Calculated properties

monoclinic C2H7NS in Cc by r²SCAN+D3(BJ) -> volume per atom 9 Å³/atom [experiment: volume = 9.54 Å³/atom (193 K, diffraction)]
triclinic PtZrS4 in P-1 by HSE06+D3 -> computed VBM–CBM gap 2.0 eV
cubic ordered MgSe0.75S0.25 in P-43m by r2SCAN meta-GGA -> volume per atom 25 Å³/atom
BiVCl6 in R-3, +1% uniaxial strain along [0001] by HSE06 hybrid DFT -> largest atomic spin magnetic moment 1.879 Bohr magnetons
Co2C in Pnnm, -2.25% uniaxial strain along [100] by r2SCAN meta-GGA -> lattice parameter a 4.225 angstrom, b 4.371 angstrom, cell length c 2.877 angstrom, density 8.117 g/cm³, ⟨dNN⟩ 1.877 angstrom, minimum first-shell distance around Co 1.877 angstrom [experiment: Co2C (Pnnm): a = 4.465 Å (powder, on the paper's own axes); unstrained Co2C (Pnnm): density = 7.651 g/cm³ (X-ray)]
BaV2HfO6 in P4/mmm by GGA-PBEsol -> formation energy per atom -2.6 eV per atom
rhombohedral ScY3O6 in R3, uniaxial strain ∥ [0001]: +1.6% by r2SCAN meta-GGA -> electron band mass 1.71 m_0
orthorhombic Ni3Co4Pt in Pmm2 by SevenNet-0 (machine-learned potential) -> formation energy per atom 0.0 eV per atom
tetragonal GaMnTa in I4mm by AM05+SOC -> D(E) averaged from about 0.2 eV below to about 0.2 eV above EF 1.008 states/eV per atom, largest atomic spin magnetic moment 0.466 Bohr magnetons, maximum absolute local orbital moment 0.019 Bohr magnetons
InGaAlS3 in Cm by PET-OMat-S+D3(BJ) (machine-learned potential) -> bulk elastic modulus 28 GPa
rhombohedral Zn3HgSTe3 in R3m, +1.5% biaxial (0001) strain at constant perpendicular cell length by HSE06 hybrid DFT -> computed VBM–CBM gap 0.6 eV
monoclinic NiIrMo in P2_1/m by optB88-vdW -> D(E) averaged from about 0.2 eV below to about 0.2 eV above EF 0.758 states/eV per atom